Ba2CdAs2 [Cmc2_1]
functional: r²SCAN
refractive index na (E ∥ a): 3.106
refractive index for light polarized along the b axis: 3.046
refractive index for light polarized along the c axis: 3.062

rhombohedral alite (tricalcium silicate)
functional: r²SCAN
refractive index for light polarized perpendicular to the c axis: 1.743
refractive index for light polarized along the c axis: 1.744
measured: refractive index = 1.723 (hatrurite, at 589 nm, in the basal plane), refractive index = 1.716 (hexagonal, at 589 nm, along c)

CuAlSeS [Cc]
functional: r²SCAN
refractive index for light polarized at θ = 32° from z and φ = 180° from x: 2.520
refractive index for light polarized along the b axis: 2.550
refractive index for light polarized at θ = 58° from z and φ = 0° from x: 2.562

ordered Hf0.5Zr0.5O2 [P2_1]
functional: r²SCAN
refractive index for light polarized at θ = 2° from z and φ = 180° from x: 2.184
refractive index for light polarized along the b axis: 2.193
refractive index for light polarized at θ = 88° from z and φ = 0° from x: 2.244

CaGa2O(BO3)2 [R32]
functional: r²SCAN
refractive index for light polarized perpendicular to the c axis: 1.621
refractive index for light polarized along the c axis: 1.578

Bi3AlS6 [Cmc2_1]
functional: r2SCAN and r2SCAN+rVV10
refractive index na (E ∥ a): 3.307
refractive index for light polarized along the b axis: 3.219
refractive index for light polarized along the c axis: 3.232

Mg2CdZn2Te5 [I-4m2]
functional: r²SCAN
refractive index for light polarized perpendicular to the c axis: 2.557
refractive index for light polarized along the c axis: 2.517

BiInSe3 [R3m]
functional: r²SCAN
refractive index for light polarized perpendicular to the c axis: 3.626
refractive index for light polarized along the c axis: 3.124

magnesium tantalate [P321]
functional: r²SCAN
refractive index for light polarized perpendicular to the c axis: 2.147
refractive index for light polarized along the c axis: 2.272
measured: MgTa2O6 (P42/mnm): refractive index = 2.07 (in the basal plane, direct focusing in a polarizing microscope), refractive index = 2.18 (along c, direct focusing in a polarizing microscope)

LaSnF7 [P2_1]
functional: r²SCAN
refractive index for light polarized at θ = 80° from z and φ = 180° from x: 1.465
refractive index for light polarized along the b axis: 1.467
refractive index for light polarized at θ = 10° from z and φ = 0° from x: 1.476

BaSr3Bi2O [I4mm]
functional: r2SCAN and r2SCAN+rVV10
refractive index for light polarized perpendicular to the c axis: 2.914
refractive index for light polarized along the c axis: 2.783

Ag2BeSnSe4 [I-4]
functional: r2SCAN and r2SCAN+rVV10
refractive index for light polarized perpendicular to the c axis: 2.877
refractive index for light polarized along the c axis: 2.879

C2H12N6O8S2Zn [I-42d]
functional: r²SCAN
refractive index for light polarized perpendicular to the c axis: 1.533
refractive index for light polarized along the c axis: 1.537

Sn(PF6)F [P1]
functional: r²SCAN
refractive index for light polarized at θ = 49° from z and φ = 72° from x: 1.575
refractive index for light polarized at θ = 61° from z and φ = −47° from x: 1.583
refractive index for light polarized at θ = 55° from z and φ = −160° from x: 1.592

W3Se2S4 [P-6m2]
functional: r²SCAN
refractive index for light polarized perpendicular to the c axis: 3.653
refractive index for light polarized along the c axis: 2.249

Ge3SiO8 [P3221]
functional: r²SCAN
refractive index for light polarized perpendicular to the c axis: 1.662
refractive index for light polarized along the c axis: 1.684